Computed values

Pd5 Ti2 Zr1 (space group P4mm) | PET-OMAD-S (machine-learned potential) | atomic volume 15.7 Å3/atom
Pd5 Ru1 (space group C2/m), -0.8% axial strain in the [100] direction | r²SCAN | atomic volume 14.6 Å3/atom
BaCaZnS3 (space group Cmcm) | PET-MAD-S 1.6 (machine-learned potential) | atomic volume 24.6 Å3/atom
Nb2Sn (space group I4/mmm) | r²SCAN | atomic volume 19.1 Å3/atom
B1 Cd3 N3 (space group P4/mmm) | LDA | atomic volume 12.7 Å3/atom
Ge3Sn2SeTe4 (space group Cm) | PET-OMat-S (machine-learned potential) | atomic volume 29.6 Å3/atom
K2NiF4-type Ca2SiO4 | rigid-ion Morse (force field) | atomic volume 11.0 Å3/atom [experiment: Ca2SiO4 (P21/c): volume 12.33 Å³/atom (diffraction)]
Ag2 Cu5 (space group I4/mmm) | PET-OMat-S (machine-learned potential) | atomic volume 13.5 Å3/atom
ThPb (space group R-3m) | r²SCAN+SOC | atomic volume 30.3 Å3/atom [experiment: ThPb (I41/amd): volume 29.15 Å³/atom (diffraction)]
ScGaAl2O6 (space group P-3m1) | GGA-PBEsol | atomic volume 10.0 Å3/atom
BaCa3Rh6Cu2 (space group R3m), -2.4% uniaxial strain along [0001] | HSE12s | atomic volume 17.7 Å3/atom
Cs1 Cu1 Se1 (space group P6_3/mmc) | r²SCAN | atomic volume 28.5 Å3/atom
Cl6 K1 Ni1 Y1 (space group P312) | r²SCAN | atomic volume 28.4 Å3/atom
Fe1 Mn3 Ti4 (space group I4/mmm), I4/mmm configuration, 50% heteroatomic pairs | GGA-PBEsol | atomic volume 12.6 Å3/atom
K4Pt2Te3Se (space group Cm) | GGA-PBEsol | atomic volume 30.5 Å3/atom
Ca1 Ge1 Mg1 (space group P-62m), +1.6% axial strain in the [0001] direction | GGA-PBEsol | atomic volume 22.8 Å3/atom
Ag8 Fe1 (space group I4/mmm) | HSE12 (remark: not the ground state; doubtful) | atomic volume 17.5 Å3/atom
Cd2 Na2 P1 Sb1 (space group R3m) | GGA-PBEsol | atomic volume 24.3 Å3/atom
Al8 Ru2 W1 (space group C2/m) | r²SCAN | atomic volume 14.4 Å3/atom
HfMn2As2 (space group I4/mmm) | LDA | atomic volume 14.3 Å3/atom
Bi1 Hf1 Mg2 O6 (space group R3), (0001) biaxial strain, ε = -1.2% | r²SCAN | atomic volume 11.8 Å3/atom
Au1 V1 (space group P4/mmm), +3% axial strain in the [001] direction | GGA-PBEsol | atomic volume 15.0 Å3/atom
Al1 Rh4 Ti5 (space group P4/mmm) | LDA | atomic volume 14.3 Å3/atom
Gd2S3-type Y2O3 (space group Pnma), -3% axial strain in the [010] direction | GGA-PBEsol | atomic volume 12.4 Å3/atom [experiment: unstrained Y2O3 (Ia-3): volume 14.89 Å³/atom (diffraction)]
Dy1 Pt1 Sb1 (space group I-4m2) | GGA-PBEsol | atomic volume 23.3 Å3/atom
C3H3BrO2 (space group Cmc2_1), at 1 GPa | rVV10 | atomic volume 11.0 Å3/atom [experiment: C3H3BrO2 (Cmc21) at ambient pressure: volume 12.01 Å³/atom (100 K, diffraction)]
Mo2 S1 Se3 (space group P3m1), (0001) biaxial strain, ε = -1.5% | GFN1-xTB (tight binding) (remark: doubtful: it relaxed to a cell whose proportions differ from the given one's by over 8%) | atomic volume 19.1 Å3/atom
Al2 Co3 (space group R-3m), -0.8% axial strain in the [0001] direction | r²SCAN | atomic volume 12.7 Å3/atom
B1 GaN | HSE06 | atomic volume 9.3 Å3/atom [experiment: GaN (P63mc): volume 11.52 Å³/atom (diffraction)]
Ag3 Bi1 Se4 (space group Pc) | GGA-PBEsol | atomic volume 27.1 Å3/atom
Cu3 V1 Zr2 (space group P4/mmm) | PET-OMat-S (machine-learned potential) | atomic volume 15.9 Å3/atom
Cl5 Ni1 Tl2 (space group I4mm) | LDA | atomic volume 24.5 Å3/atom